## Bi₃AsO₇ in P1̄
PBE results
ρ: 8.324 g/cc
average distance from each atom to its closest neighbor: 2.008 Å
a-axis lattice constant: 6.448 Å
lattice constant b: 7.141 Å
unit-cell parameter c: 7.570 Å
mean distance between the arsenic site and the 6 closest atoms: 1.893 Å

## TaNb₂VO₁₀ in Amm2, +2% biaxial strain parallel to (100)
PBEsol results
longest O–X distance (X = first-shell neighbor): 2.000 Å
(100) out-of-plane strain: -0.125 %

## Ni₂Ge in Pnma, -3% biaxial strain parallel to (100), zero out-of-plane strain
PBE results
density of states N(E) averaged over approximately E_F ± 0.4 eV: 0.437 states/eV per atom
E(ε) − E(0): 32.03 meV/atom
average in-plane normal stress (+ tensile, − compressive): -15.12 GPa

## NaNO₃ in R32, +2.25% [11̄00]/[0001] shear strain
PBE results
remark: without LO-TO splitting
highest-frequency Γ mode without LO–TO splitting: 1340 1/cm
experimental value: NaNO3 (R-3c): highest zone-centre phonon 1384 cm⁻¹ (powder, film, micro-Raman)

## 24R-SiC in R3m, -1.2% biaxial strain in the (0001) plane
PBE results
a-axis lattice constant: 3.058 Å
unit-cell parameter c: 60.87 Å
ρ: 3.241 g/cc
average distance from each atom to its closest neighbor: 1.878 Å
shortest Si–neighbor distance in the first coordination shell: 1.877 Å
longest Si–X distance (X = first-shell neighbor): 1.900 Å
experimental value: unstrained SiC (27R, R3m): a = 3.08, c = 68 Å; unstrained SiC (4-layer polytype, P63mc): density 3.21 g/cm³ (ceramic, sintered, mixed 4H/6H, powder with 0.6 wt% O)

## ZnAl7 in P4/mmm
PET-OMAD-S (machine-learned potential) results
elastic constant C44: 37.29 GPa

## ordered In₀.₂₅Ga₀.₂₅Al₀.₅P in P3m1, +3% biaxial strain parallel to (0001), zero out-of-plane strain
PBEsol results
E(ε) − E(0): 21.67 meV/atom
average in-plane normal stress (+ tensile, − compressive): 5.101 GPa

## ordered AlAs₀.₅Sb₀.₅ in Cm
PET-OMat-S (machine-learned potential) results
V/N: 21 Å^3/atom

## LiTaO₃ in P4/mbm
PBEsol results
relative energy vs. the R3c polymorph: 90.59 meV/atom

## HfCoNiSi2 in I-4m2
SevenNet-0 (machine-learned potential) results
min. optical phonon freq. at Γ (imag. as negative): 100.2 1/cm

## W3Mo in P2/m, +3% shear strain between [001] and [010]
PBE results
E(ε) − E(0): 6.340 meV/atom
shear stress component: 4.126 GPa

## dhcp Al, +1.5% [11̄00]/[112̄0] shear strain
PET-MAD-S 1.6 (machine-learned potential) results
E(ε) − E(0): 0.351 meV/atom
shear stress component: 0.498 GPa

## ordered Al₀.₅In₀.₅N in Pm
PET-OMat-S (machine-learned potential) results
formation energy from the elements: -0.3 eV per atom

## SnWO5 in Pmn21
PBE results
remark: doubtful
harmonic average of the effective mass of holes over crystal directions: 2.306 m_0

## B1 NbC
r2SCAN results
density of states N(E) averaged over approximately E_F ± 0.2 eV: 0.353 states/eV per atom
mean Fermi speed: 8.428 10⁵ m/s
isotropic shear modulus μ (Hill approximation): 216.7 GPa
E_Hill: 528.0 GPa
elastic constant C11: 680.5 GPa
elastic constant C12: 128.4 GPa
experimental value: shear modulus 188 GPa (B1, 300 K), Young's modulus 580 GPa, C11 620 GPa (rock salt, single crystal), C12 200 GPa (rock salt, single crystal)

## ordered WS₁.₅Se₀.₅ in Imm2
optB88-vdW results
remark: doubtful: it includes the strain energy of another functional's geometry
formation energy from the elements: -0.9 eV per atom

## WTiRh3Al7 in P312
PET-OMAD-S (machine-learned potential) results
isotropic shear modulus μ (Hill approximation): 60.25 GPa
E_Hill: 158.6 GPa
elastic constant C11: 227.3 GPa
elastic constant C12: 122.3 GPa
elastic constant C13: 81.62 GPa
elastic constant C33: 268.5 GPa

## Hf₃Cr₃C₄ in P3m1
PBEsol results
V/N: 12 Å^3/atom

## Ge2Si in Pmn21
SevenNet-l3i5 (machine-learned potential) results
formation energy from the elements: 0.0 eV per atom

## PtZrTiS₆, two-dimensional structure
PW91 results
electron affinity (EA): 5.3 eV

## ZrSiGe2 in P3m1
LDA results
density of states N(E) averaged over approximately E_F ± 0.2 eV: 0.559 states/eV per atom

## Ni₂Cu in Fm3̄m, pressure: 20 GPa
PW91 results
net magnetic moment μ: 0.3 μB per atom

## RuSi in P2₁3, fixed FeSi cell
HSE06 results
remark: doubtful: the step to a band edge, which was taken from another method's bands, may not hold here
computed minimum vertical band gap: 0.606 eV

## BaGa₂H₂ in P3̄m1, -3% [0001] uniaxial strain
PET-MAD-S 1.6 (machine-learned potential) results
min. optical phonon freq. at Γ (imag. as negative): 103.4 1/cm

## SnSSe in P3m1, +1.2% [11̄00] uniaxial strain
PBE+D3(BJ) results
E(ε) − E(0): 1.029 meV/atom
longitudinal stress in uniaxial tension (+) or compression (−): 1.165 GPa

## Li6Hf2S7 in C2/c
HSE06@PBE results
computed band gap: 3.0 eV

## Mn₃Co₃Pt₂ in P4mm, -2% biaxial strain parallel to (001)
r2SCAN results
remark: not the ground state
density of states N(E) averaged over approximately E_F ± 0.2 eV: 0.507 states/eV per atom
spin polarization P close to the Fermi level: -33.21 %
maximum local spin moment: 3.864 Bohr magnetons
average in-plane normal stress (+ tensile, − compressive): -2.046 GPa

## AuIn₄ in Ccce, -0.75% biaxial strain parallel to (001)
PBE results
density of states N(E) averaged over approximately E_F ± 0.2 eV: 0.404 states/eV per atom
E(ε) − E(0): 0.650 meV/atom
average in-plane normal stress (+ tensile, − compressive): -0.543 GPa

## Sr₂HfSnO₆ in I4/m
vdW-DF results
remark: doubtful
harmonic average of the effective mass of holes over crystal directions: 2.207 m_0

## tetragonal GeO₂, +1.5% [001] uniaxial strain, lateral dimensions fixed
GW (G0W0@PBEsol) results
computed band gap: 3.3 eV
experimental value: unstrained GeO2 (rutile, P42/mnm): optical gap 5.35 eV (direct-allowed transition)

## MgCdZnTe₃ in P3m1
MACE-MPA-0+D3(BJ) (machine-learned potential) results
V/N: 32 Å^3/atom

## CuAsSe₂ in I4̄2d
r2SCAN results
computed band gap: 0.3 eV